Compound & Symmetry & System & observed & Functional & Remark & Result \\
\hline
Ta$_6$Au$_5$C$_4$ & No. 166 & (0001)-oriented surface & - & r2SCAN & on (0001), next to Au & dissociation barrier of adsorbed H$_2$O (r2SCAN) 1.60 eV; kinetic barrier to dissociative adsorption of H$_2$O gas with the r2SCAN meta-GGA 1.31 eV; r2SCAN energy of H$_2$O fragments coadsorbed on neighboring sites 0.80 eV; H$_2$O dissociation TS energy (r2SCAN) 1.31 eV \\
PbSbF$_7$ & No. 2 & - & - & r2SCAN & - & G-modulus 15 GPa; Young modulus 38 GPa \\
Ba$_3$PS & No. 156 & - & - & r2SCAN+rVV10 & the magnetic order is undecided & max. atomic moment 0.07 Bohr magnetons; magnetization 0.05 T; magnitude of the spin polarisation P at the Fermi energy 33 % \\
Zn$_2$SnSiN$_4$ & No. 33 & (010)-oriented surface & - & r2SCAN+rVV10 & - & E$_{surf}$ 1.84 J/m2 \\
Tl4Ca8FeTiTa10O39 & P1 & - & - & r2SCAN & the magnetic order is undecided & net magnetization 0.06 μB per atom \\
α-bismuth niobate & - & - & optical gap = 3.08 eV (at an unstated temperature, by diffuse reflectance, on a polycrystal); BiNbO4 (phase not stated): density = 7.297 g/cm³ (from XRD lattice parameters); BiNbO4 (P-1): optical gap = 3.36 eV (at an unstated temperature, by diffuse reflectance, on a polycrystal) & HSE06 & - & calculated minimum direct energy gap 4.53 eV; calculated E$_g$ (with SOC) 4.17 eV; density 7.24 g/cc; E$_{compound}$ − E$_{competing}$ phases -37 meV atom⁻¹ \\
YCoC & No. 131 & - & - & r2SCAN & - & G-modulus 68 GPa; Young modulus 175 GPa \\
BaSn(PO4)2 & C2/m & - & - & r2SCAN & - & net magnetization 0.00 μB per atom \\
NbO(AsO$_4$) & No. 62 & - & - & r2SCAN & - & G-modulus 41 GPa; Young modulus 110 GPa \\
Ba$_2$ScIr$_2$O$_2$ & No. 139 & - & - & r2SCAN & - & heat of formation -1.73 eV atom⁻¹ \\
OsPt$_3$Si$_2$ & No. 115 & (111)-oriented surface & - & r2SCAN & - & E$_{surf}$ 2.07 J/m2 \\
TlHo2(AsO4)3 & Fddd & - & - & r2SCAN+rVV10 & - & atomic volume 12.8 Å3/atom \\
Lu$_2$Zn$_6$Th$_2$O$_6$S$_7$ & No. 115 & neutral O vacancy (VO) & - & r2SCAN & - & total magnetic moment difference (cell with one vacancy minus perfect cell) 0.00 Bohr magnetons \\
apatite-type Sr$_5$(AsO$_4$)$_3$Cl & - & - & - & r2SCAN & - & density 4.49 g/cc; E$_{compound}$ − E$_{competing}$ phases -14 meV atom⁻¹; E$_{coh}$ 5.09 eV atom⁻¹ \\
Cs$_8$Ga$_{27}$As$_{19}$ & No. 146 & - & - & r2SCAN+rVV10 & - & net magnetization 0.00 μB per atom \\
zinc phosphorus trisulfide & No. 2 & - & - & r2SCAN+rVV10 & - & atomic volume 21.2 Å3/atom \\
wurtzite ZnO & P63mc & - & ZnO (P63mc): saturation moment per atom = 0.0045 μB (298 K, defect-induced, 480 nm sputtered oxygen-tuned film; thicker films diamagnetic, SQUID magnetometry) & HSE06 & - & net magnetization 0.00 μB per atom \\
K$_2$SnSe$_3$ & No. 62 & - & - & r2SCAN & - & heat of formation -1.02 eV atom⁻¹ \\
PdGa$_5$Al$_3$O$_{14}$ & No. 8 & - & - & DD-r2SCANH with spin-orbit coupling & - & minimum direct energy gap less the fundamental gap with the dielectric-dependent hybrid DD-r²SCANH 0.16 eV \\
CaTiTeO$_6$ & No. 149 & (10-11)-oriented surface & - & r2SCAN & may be polar & E$_{surf}$ 1.04 J/m2 \\
monoclinic Li2SrCaCuPN4 & P21 & - & - & an estimate of Ce³⁺'s light (r2SCAN+U ΔSCF and a learned potential's force constants, scaled to measurement) & - & estimated photon energy of 5d → 4f emission from trivalent cerium 1.20 eV \\
Bi8In3IrTa3AsO28 & P1 & - & - & HSE06 & - & calculated E$_g$ (with SOC) 1.85 eV; density 8.90 g/cc; E$_{compound}$ − E$_{competing}$ phases 38 meV atom⁻¹ \\
CaY$_2$Se$_4$ & No. 122 & (213)-oriented surface & - & r2SCAN+rVV10 & perhaps lowered by a distortion & E$_{surf}$ 0.80 J/m2 \\
Hf$_3$Ti$_3$In$_2$B & No. 189 & - & - & PBEsol & - & atomic volume 18.1 Å3/atom \\